[r2SCAN+U] F5MnOSr2 (No. 12): theoretical density = 4.42 g/cc, formation energy with respect to competing phases = 48 meV atom⁻¹
[an optimally tuned hybrid with spin-orbit coupling] BiAuBr6 (C2/c): calculated Eg = 2.82 eV
[r2SCAN+U] Cs2CuMnF6 (I4/mmm) (remark: the magnetic order is undecided): total magnetic moment per atom = 0.40 μ_B/atom
[r2SCAN] GdPt3 (No. 194): max. atomic moment = 7.01 μB, net magnetization = 0.00 T, abs(P(EF)) = 0.0 %, energy advantage of parallel spin alignment over the best alternative arrangement = -3 meV per magnetic atom
[G₀W₀@r2SCAN] CaGa2As2 (R-3m): lowest direct r2SCAN+G0W0 bandgap = 0.56 eV, direct QP gap minus fundamental QP gap (G_0W_0 from r2SCAN) = 0.02 eV
[HSE06] O2Si (No. 74): calculated Eg = 7.17 eV; vs experiment: O2Si (hexagonal, P3121): band gap = 8.9 eV (direct)
[r2SCAN] NbO5Ti4 (No. 12): theoretical density = 5.54 g/cc, formation energy with respect to competing phases = 62 meV atom⁻¹, crystal binding energy relative to isolated atoms = 6.58 eV per atom, D(EF) = 0.41 per eV per atom
[r2SCAN+rVV10] Cu3VS4 (I-42m): cell volume per atom = 17.5 A^3/atom; vs experiment: Cu3VS4 (P-43m): volume = 19.59 Å³/atom (diffraction)
[r2SCAN] half-Heusler PtSnTi, spin-restricted: cell volume per atom = 19.8 A^3/atom; vs experiment: PtSnTi (F-43m): volume = 19.48 Å³/atom (diffraction)
[PBE] AlSc2Si (No. 225): formation energy per atom = -0.40 eV per atom
[r2SCAN+rVV10] CaNdAlO4 (P4/nmm) (remark: 4f levels left out): calculated Eg = 3.35 eV
[HSE06] F3KPd (No. 62): total magnetic moment per atom = 0.00 μ_B/atom